formula  space group  theory  result  observed
Ca1 Fe1 La1 O6 Ta1  Pc, monoclinic  r2SCAN+U  mean Bader basin volume (Ca) 11.8 Å³; mean Bader basin volume (La) 17.5 Å³; mean Bader basin volume (Fe) 9.3 Å³; mean Bader basin volume (Ta) 8.8 Å³; mean Bader basin volume (O) 13.1 Å³  -
LaRh2B2C  I4/mmm  r2SCAN  absorption of a small sphere in water (400 to 700 nm) 15 μm²/μm³; absorption of a small sphere in water (700 to 1350 nm) 7.1 μm²/μm³  -
Y5MgS6  C2/m  r2SCAN  interband ε2 (3 eV) 1.1; interband ε2 (5 eV) 3.4  -
C$_{28}$H$_{26}$N$_4$O$_4$  P$\bar{1}$, triclinic  r2SCAN+rVV10  energy above hull 207 meV/atom; cohesive energy 5.08 eV/atom; density 1.36 g/cm³  -
ordered NaGa$_{0.5}$Al$_{0.5}$Te$_2$  I$\bar{4}$, tetragonal  r2SCAN+rVV10  electrons per atom (filled shells, Te 5p) 4.6; band centre from the valence band top (filled shells, Te 5p) -1.72 eV  -
Ca1 Cl2 H2 Yb1  P4mm, tetragonal  r2SCAN  nearest neighbours (Yb–H) 2.30 Å; nearest neighbours (Ca–H) 2.32 Å; nearest neighbours (Yb–Cl) 2.88 Å; nearest neighbours (Ca–Cl) 2.89 Å  -
Au2 In2 Mg5 Pd1  P4/mbm, tetragonal  r2SCAN  volume 20 Å³/atom  -
Fe2 O4 Si1  R$\bar{3}$, rhombohedral  r2SCAN+U  largest spin moment within a sphere 3.50 μB  Fe2 O4 Si1 (Pnma): ordered moment 4.41 μB (single crystal, for Fe, single-crystal neutron diffraction)
Cu2 Hg1 Se2 Si1 Te2  C2, monoclinic  r2SCAN+rVV10  mean Bader basin volume (Cu) 15.9 Å³; mean Bader basin volume (Hg) 27.0 Å³; mean Bader basin volume (Si) 13.3 Å³; mean Bader basin volume (Te) 34.0 Å³; mean Bader basin volume (Se) 29.0 Å³  -
W3MoTe8  P-6m2  r2SCAN+rVV10  distance to the next valence band 0.04 eV  -
Cu3 Ga5 La2  P$\bar{4}$m2, tetragonal  r2SCAN  permittivity at 633 nm (ε1) -5.5; permittivity at 633 nm (ε2) 32  -
Bi5 P2 Sr12  C2/m, monoclinic  r2SCAN+rVV10  energy of formation -1.0 eV/atom  -
C4 Hf2 Nb1 Sc1  P2/m, monoclinic  r2SCAN  states at Fermi level with spin-orbit coupling 0.14 per eV per atom; cohesive energy with spin-orbit coupling 7.51 eV/atom  -
C2 Cl1 Gd2  C2/c, monoclinic  r2SCAN  net moment 0.0 μB/atom  -
As2 K2 O7 Pb1  R32, rhombohedral  r2SCAN  nearest neighbours (As–O) 1.67 Å; nearest neighbours (Pb–O) 2.54 Å; nearest neighbours (K–O) 2.70 Å  -
Al9 Ba1 Fe2  P6/mmm, hexagonal  r2SCAN  mean Bader basin volume (Ba) 27.4 Å³; mean Bader basin volume (Fe) 34.2 Å³; mean Bader basin volume (Al) 13.5 Å³  -
Au3 Ga1 Sb1  P2$_1$/m, monoclinic  r2SCAN  electrons per atom (filled shells, Au 5d) 9.6; band centre from the Fermi level (filled shells, Au 5d) -4.70 eV; electrons per atom (filled shells, Ga 4s) 1.5; band centre from the Fermi level (filled shells, Ga 4s) -5.89 eV; electrons per atom (filled shells, Ga 4p) 2.0; band centre from the Fermi level (filled shells, Ga 4p) -3.85 eV  -
Cr1 S6 Sc3  R$\bar{3}$, rhombohedral  r2SCAN  electron mass (in the ab plane) 1.2 m_e; electron mass (along c) 1.5 m_e  -
H1 O4 Rb1 S1  P2$_1$/c, monoclinic  r2SCAN  mean Bader charge (Rb) 0.92 e; mean Bader charge (H) 0.67 e; mean Bader charge (S) 4.04 e; mean Bader charge (O) -1.41 e  -
Ca1 F1 Se2 Y1  P4/nmm, tetragonal  r2SCAN  electron density of states mass 0.78 m_e; effective density of conduction states at 300 K 1.7e+19 per cm³; distance to the next conduction band 0.45 eV; hole mass 1.1 m_e; hole density of states mass 7.0 m_e; effective density of valence states at 300 K 4.7e+20 per cm³  -
Fe1 K1 S3 U1  Cmcm, orthorhombic  r2SCAN  bulk modulus 31 GPa  -
CuBr$_2$·4H$_2$O  P2$_1$/c, monoclinic  r2SCAN+rVV10  energy above hull 0.0 meV/atom; cohesive energy 3.42 eV/atom; density 2.95 g/cm³  -
Np1 O5 Sr1 Zn1  C2/c, monoclinic  HSE06  theoretical band gap 3.6 eV  -
Ni1 O2  P6$_3$/mmc, hexagonal  r2SCAN + spin-orbit coupling  r2SCAN gap with the coupling 1.49 eV  -
Hf1 P2 S8  C2/m, monoclinic  r2SCAN+rVV10 shifted to the HSE06 gap  refractive index at long wavelengths 2.41; electronic permittivity 5.83; refractive index at 589 nm 2.59; birefringence at long wavelengths 0.395; birefringence at 589 nm 0.467; onset of direct absorption at 1 per μm 2.56 eV  -
La3YAg4  P4/mmm  r2SCAN  states at the Fermi level per eV per atom of its element (La 5d) 1.13; states at the Fermi level per eV per atom of its element (La 4f) 0.12; states at the Fermi level per eV per atom of its element (Y 4d) 0.83; states at the Fermi level per eV per atom of its element (Ag 4d) 0.065  -
C$_{14}$H$_{18}$Cl$_2$N$_2$S$_2$  P2$_1$/c, monoclinic  r2SCAN+rVV10  quadrupole coupling size (S) 45.1 MHz; highest NQR line (S) 23.9 MHz; field gradient Vzz (Cl) 2.83 ×10²¹ V/m²; field gradient's asymmetry (Cl) 0.33; quadrupole coupling size (Cl) 5.60 MHz; highest NQR line (Cl) 2.85 MHz  -
Ba2 H6 V1  Fm$\bar{3}$m, cubic  r2SCAN  quadrupole coupling size (V) 0.037 MHz; highest NQR line (V) 0.008 MHz; field gradient Vzz (H) 0.42 ×10²¹ V/m²; field gradient's asymmetry (H) 0.00; quadrupole coupling size (H) 0.029 MHz; highest NQR line (H) 0.022 MHz  -
Ba1 In2 O4  Pnma, orthorhombic  r2SCAN  electron mass (along b) 0.25 m_e; electron mass (along a) 0.28 m_e; electron mass (along c) 0.33 m_e  -
Mn3 O8 Pa2  C2/m, monoclinic  r2SCAN+U  net moment 0.0 μB/atom  -
Bi1 Sr4 Te3  Pm$\bar{3}$m, cubic  HSE06  theoretical band gap 0.0 eV  -
Ti6PdPt  Pm-3  r2SCAN  volume 16 Å³/atom  -